Simulation summary

Al2NiMn [P4/mmm] by rev-vdW-DF2 => net moment 0.49 μB per atom [experiment: Ni0.5Mn0.5Al (alloy, Pm-3m): saturation moment per atom = 0.385 μB (4 K, vibrating sample magnetometry)]
hafnium titanate(110) surface [I4_1/amd], 4.8 Å film by DFT (PBEsol) => surface energy 1.03 J/m²
tungsten(111) surface, 4.6 Å film by DFT (PBE) => work function 3.99 eV [experiment: work function = 4.3 eV (single crystal, (111) face, thermionic emission)]
alpha-sodium disulfide(10-10) surface [P-62m], 4.4 Å film by DFT (PBE) => computed smallest direct gap 1.599 eV
IrSbTe(100) surface [Pca2_1], 6.4 Å film by HSE06@PBE => electron affinity 4.36 eV
trirutile-type magnesium tantalate(001) surface, 9.2 Å film by DFT (PBEsol) => electron affinity 5.00 eV
WMoS2Te2 [P-6m2], P substituting for S, 1 in 8 by rVV10 (remark: doubtful) => net spin moment of the cell 0.247 μB, largest spin moment on one atom 0.028 μB
Sr2Cl2BrI(11-20) surface [R3m], 9.6 Å film by DFT (PBE) => mean distance to the nearest neighbour 2.952 Å, distance between the film's outermost nuclei 9.264 Å, shortest distance between two atoms 2.743 Å
In3PSbAs [Pmm2] by r²SCAN+D3(BJ) => energy of formation -0.29 eV per atom
Pb2Si [Imm2], (010) surface, 13.9 Å film by DFT (PBE) => computed band gap 0.00 eV
aluminum sulfide [R-3c] by DFT-LDA => computed band gap 2.33 eV [experiment: Al2S3 (α, P61): band gap = 4.1 eV (300 K)]
B20 nickel monosilicide(001) surface, 8.9 Å film by SevenNet-0 (machine-learned potential) => surface energy 0.65 J/m²
WMoSi4 [C2/m], (100) surface, 15.6 Å film by MACE-MPA-0 (machine-learned potential) => surface energy 2.22 J/m²
Fe4Co [C2/m], (100) surface, 10.4 Å film by DFT (PBEsol) (remark: doubtful) => mean distance to the nearest neighbour 2.355 Å, distance between the film's outermost nuclei 9.526 Å, shortest distance between two atoms 2.311 Å
zinc silicon nitride(11-20) surface [R3m], 7.7 Å film by PET-MAD-S 1.6 (machine-learned potential) => surface energy 1.25 J/m²
B1 yttrium monosulfide by DFT (PBE) => bulk modulus 95 GPa [experiment: bulk modulus = 93 GPa]
HgCdS2(11-20) surface [P3m1], 6.2 Å film by DFT (PBEsol) => surface energy 0.32 J/m²
HfSe2, neutral Hf vacancy in a sheet, 36-atom cell by DFT (PBEsol) => work function 5.98 eV
WMoTe4 [P21/m] by r²SCAN+D3(BJ) => lattice constant a 6.296 Å, lattice constant b 3.498 Å, lattice constant c 14.13 Å, density 8.442 g/cm³, mean distance to the nearest neighbour 2.738 Å, β of the conventional cell 92.73 °
NbScSi4(010) surface [Amm2], 5.5 Å film by DFT-LDA (remark: doubtful: it includes the strain energy of another functional's geometry) => surface energy 2.17 J/m²
NiPtCo(010) surface [Imm2], 8.9 Å film by EAM (force field) => surface energy 2.41 J/m²
GaIn3P2As2 [Fmm2] by DFT (PBEsol) => energy of mixing from In2PAs and Ga2PAs in the P-4m2 structure 6.706 meV/atom
MoTiGe2Si2(100) surface [C2], 4.2 Å film by DFT (PBEsol) => mean distance to the nearest neighbour 2.557 Å, distance between the film's outermost nuclei 3.068 Å, shortest distance between two atoms 2.534 Å
CGeSi6 [P3m1] by DFT (PBE) => density of states within about 0.4 eV of the Fermi level 0.104 states/eV per atom